Simulation summary

ordered Sn0.5Ge0.5 [P63/mmc, No. 194] by GFN1-xTB (tight binding) (remark: doubtful: it relaxed to a cell whose proportions differ from the given one's by over 8%) → E − E(P3m1) -193.0 meV/atom
KLaTi2O6 [I-42m, No. 121], -1.5% isotropic strain within the (001) plane by DFT-HSE06 → calculated minimum direct energy gap 3.602 eV
LiInHf2O6 [Pmm2], at 12 GPa by DFT-PBEsol → me* 0.51 m_e
hexagonal CsMgCl3 [P63/mmc, No. 194], -1.5% isotropic strain within the (0001) plane by DFT (LDA) → strain energy 2.664 meV/atom, mean in-plane stress σ∥ (positive = tensile) -1.197 GPa
AgCuPdGe [F-43m, No. 216] by PET-MAD-S 1.6 (machine-learned potential) → mean atomic volume 14.7 Å³/atom
B1 CdS by DFT-r2SCAN → mean atomic volume 20.4 Å³/atom; vs experimental value: CdS (F-43m): volume = 24.81 Å³/atom (diffraction)
ordered In0.5Al0.5N [I-42d, No. 122] by optB86b-vdW → calculated band gap Eg 1.31 eV; vs experimental value: In0.5Al0.5N (alloy, wurtzite, P63mc): optical gap = 2.56 eV (film, sputtered on sapphire, degenerate n-type 10^20-10^21 cm-3, Burstein-Moss shifted)
Sc3NiC4 [Immm, No. 71] by LAK → calculated band gap Eg 0.00 eV; vs experimental value: band gap = 0 eV (a metal, no gap)
BiSbSeTe2, sheet by WC (remark: doubtful) → valence band maximum below the vacuum level 5.21 eV
Sr2CaSn3O9 [P4/mmm, No. 123], at a pressure of 4.5 GPa by DFT-PBE → mean atomic volume 13.6 Å³/atom
Li3SbO4 [I4/mmm, No. 139], +2.4% isotropic strain within the (001) plane by DFT-PBEsol → unit-cell parameter a 4.237 angstrom, c lattice constant 8.405 angstrom, ρ 4.547 g/cm3, mean nearest-neighbor separation 2.030 angstrom, minimum first-shell coordination distance d_min of Sb 1.906 angstrom, first-shell Sb bond distance (max.) 2.118 angstrom
Al3SbAs2 [P3m1, No. 156], -1.5% isotropic strain within the (0001) plane by B3PW91 → calculated minimum direct energy gap 1.791 eV
Pt3S2Se4 [P-3m1, No. 164], under uniaxial strain of +1.5% in the [11-20] direction by PBE+D3(BJ) (remark: doubtful) → DOS near EF (about ±0.2 eV) 0.183 states/eV per atom
TiCrCo4 [F-43m], -2.25% biaxial strain in the (001) plane by DFT-PBE → calculated band gap Eg 0.00 eV
GeSi2N4 [P21/m], -1.6% uniaxial strain along [010] by DFT-PBEsol (remark: doubtful) → strain energy 4.160 meV/atom
AgInSTe [I212121, No. 24], under uniaxial strain of -1.5% in the [010] direction by DFT-PBEsol → mean atomic volume 28.0 Å³/atom
TaNb2VO10 [P-4], -3.6% biaxial strain in the (001) plane by DFT-PBE (remark: doubtful) → me* 1.26 m_e
YScN2 [P4/mmm, No. 123], strained +3.6% in shear between [001] and [110] by MACE-MPA-0 (machine-learned potential) → strain energy 7.993 meV/atom, shear stress 5.339 GPa
Fe5PO8 [C2, No. 5] by DFT-r2SCAN → calculated k-mesh bandgap (can be wider than the actual bandgap, values under 0.1 eV given as 0) 0.00 eV
A-type Sc2O3 by PBE0 → calculated minimum direct energy gap 6.449 eV; vs experimental value: Sc2O3 (Ia-3): band gap = 6.3 eV
A15 Mo3Ge [Pm-3n, No. 223] by DFT-PBE → bulk modulus 237 GPa
B2NAs [C2/m, No. 12], -3% biaxial strain in (001), no Poisson relaxation by GFN1-xTB (tight binding) → DOS near EF (about ±0.2 eV) 0.086 states/eV per atom, strain energy 20.02 meV/atom, mean in-plane stress σ∥ (positive = tensile) -11.36 GPa
ordered Sn0.1Ge0.9 [Imm2, No. 44], under uniaxial strain of -0.8% in the [001] direction by PET-MAD-S 1.6 (machine-learned potential) → mean atomic volume 24.1 Å³/atom
L10 CoPt by DFT (LDA) → softest optical mode frequency at q = 0 (negative if unstable) 173.5 cm⁻¹
In2Al4NP5 [Cm], +1.5% uniaxial strain along [100] by DFT-r2SCAN → first-shell In bond distance (max.) 2.547 angstrom, mean ε_trans -0.398 %
BiAsSTe2 [R3m, No. 160] by PBE+D3(BJ) → G_Hill 26.64 GPa, aggregate Young's modulus Y (VRH) 65.78 GPa, C11 94.81 GPa, C12 22.09 GPa, C13 27.00 GPa, C33 47.44 GPa
NbSiCSn [P3m1, No. 156] by rev-vdW-DF2 → DOS near EF (about ±0.4 eV) 0.608 states/eV per atom
SnSiGe2 [P3m1], -1.5% biaxial strain in the (0001) plane by GFN1-xTB (tight binding) → mean atomic volume 25.0 Å³/atom
MoSeTe [P-6m2, No. 187] by HSE06@PBE → calculated band gap Eg 1.07 eV
SiC [P3m1, No. 156], +3% isotropic strain within the (10-10) plane by GFN1-xTB (tight binding) → me* 0.64 m_e; vs experimental value: unstrained SiC (6H, P63mc): electron mass = 0.69 m_e
ordered AlP0.5As0.5 [P3m1, No. 156] by DFT-r2SCAN → softest optical mode frequency at q = 0 (negative if unstable) 52.59 cm⁻¹, ε∞ (isotropic average) 7.784, n_avg (long-wavelength limit, mean over directions) 2.790, ne − no 0.001
LiTl2VF6 [C2/c, No. 15] by DFT-r2SCAN → largest single-site spin moment (m_max) 1.860 μ_B